formula	space group	case	method	remark	result	experiment
orthorhombic SnSeO5	Pnma, no. 62	-	HSE06 hybrid DFT	-	calculated band-gap energy 1.2 eV	-
SnPtS2Se2	-	2D sheet, both in-plane lattice constants changed by +1.2%	DFT (PBE)	doubtful: the result may have an error that comes from the set-up or the analysis	CBM effective mass 0.49 m0	-
MgLaScO4	I4mm	-	HSE06 hybrid DFT	-	calculated band-gap energy 4.2 eV	-
rhombohedral LiF2H	R-3m, no. 166	-1% isotropic strain within the (0001) plane	revPBE+D3(BJ)	-	E_strain 0.436 meV per atom; mean in-plane normal stress in the tension-positive convention -0.811 GPa	-
rhombohedral bismuth(III) telluride (Bi2Te3)	R-3m, no. 166	-	GFN1-xTB (tight binding)	-	volume per atom 30 A^3/atom	volume 33.87 Å³/atom (diffraction)
anatase VO2	I41/amd	on the lattice of NbO2	DFT (PBE)	-	mean distance to the closest neighbouring atom 1.863 Å; average nearest-neighbor distance at the 6-coordinate V site 1.986 Å	-
hexagonal Sc4GeAlC2	P-6m2, no. 187	-3% uniaxial deformation along [0001]	PET-OMat-S (machine-learned potential)	-	volume per atom 17 A^3/atom	-
molybdenum(IV) sulfide (MoS2)	-	2D sheet	DFT-LDA	-	lattice parameter a 3.116 Å; mean distance to the closest neighbouring atom 2.375 Å; separation of the outermost nuclei along the surface normal 3.103 Å; minimum first-shell distance around Mo 2.375 Å; distance from molybdenum to the furthest atom in its first coordination sphere 2.375 Å	-
BiSb	R3m	+4.5% biaxial strain in the (11-20) plane	PET-OMat-S (machine-learned potential)	-	volume per atom 37 A^3/atom	-
monoclinic sodium indium tungstate (NaInW2O8)	P2/c, no. 13	P2/c atomic arrangement with 100% mixed pairs	DFT (PBEsol)	-	volume per atom 12 A^3/atom	NaInW2O8 (P2/c): volume 12.27 Å³/atom (diffraction)
cubic Cr3SbF12	Im-3m, no. 229	-	PBE+U	-	net spin moment 0.2 μB/atom	-
tetragonal InAlO2	I4mm, no. 107	P = 8 GPa	r2SCAN+D3(BJ)	-	volume per atom 14 A^3/atom	-
tetragonal Sc3Ta3Cd2	P-4m2, no. 115	-	PET-OMat-S (machine-learned potential)	-	elastic constant C44 51.14 GPa	-
rhombohedral CdPtH6	R-3, no. 148	-	DFT (PBE)	-	volume per atom 10 A^3/atom	-
Ru2FeSn	Fm-3m	+2.4% biaxial strain in the (001) plane	DFT-LDA	-	net spin moment 1.0 μB/atom	unstrained Ru2FeSn (Heusler, Fm-3m): saturation moment per atom 0.825 μB (77 K, in a field of 7 kOe)
trigonal Pb2SnSe3	P-3m1, no. 164	-	DFT (PBE)	-	elastic constant C44 41.16 GPa; Poisson's ratio from the Hill-averaged bulk and shear moduli 0.252; longitudinal wave velocity of the polycrystalline aggregate 3.407 km s⁻¹; transverse elastic wave velocity in the polycrystal 1.963 km s⁻¹; elastic-constant Debye temperature TD 210.4 K	-
tetragonal strontium lanthanum gallate (SrLaGaO4)	I4mm, no. 107	-	DFT (PBEsol)	-	wavenumber of the lowest-lying optical phonon at the Brillouin zone centre (negative if imaginary) 91.43 cm^-1; average ε∞ 4.495; polarization-averaged long-wavelength refractive index 2.120; birefringence Δn (ne − no) 0.049	SrLaGaO4 (tetragonal, I4/mmm): electronic permittivity 4.54 (along a, infrared reflectance); SrLaGaO4 (alloy, I4/mmm): refractive index 2.053 (along c, ellipsometry at 488 nm)
AlB2-type titanium diboride	-	-	DFT (PBEsol)	-	ρλ along the c-axis 27.72 10⁻¹⁶ Ω m²	-
tetragonal Cd2STe	P-4m2, no. 115	+1% isotropic strain within the (110) plane	DFT (PBE)	without LO-TO splitting	ω_max(Γ) 217 cm^-1	-
tetragonal Pb2SrF6	I4/mmm, no. 139	-	DFT (PBE)	-	formation enthalpy -2.7 eV/atom	-
orthorhombic Dy2MnP2	Cmcm, no. 63	-	DFT (PBE)	-	lattice parameter a 4.053 Å; cell length b 7.031 Å; cell parameter along the c axis 13.89 Å	-
cubic perovskite sodium magnesium fluoride	-	-	SevenNet-l3i5 (machine-learned potential)	-	G_VRH 41.29 GPa; E_VRH 102.8 GPa; elastic constant C11 135.3 GPa; elastic constant C12 32.81 GPa; elastic constant C44 35.73 GPa; Poisson's ratio from the Hill-averaged bulk and shear moduli 0.244	NaMgF3 (orthorhombic perovskite): shear modulus 46.7 GPa (298 K, isotropic average)
monoclinic TiSi2O6	C2, no. 5	using the Si2GeO6 cell parameters	WC	doubtful	CBM effective mass 4.46 m0	-
rhombohedral NaBe2BO3F2	R32, no. 155	P = 5 GPa	PET-OMat-S (machine-learned potential)	-	volume per atom 9 A^3/atom	NaBe2BO3F2 (C2) at ambient pressure: volume 10.66 Å³/atom (diffraction)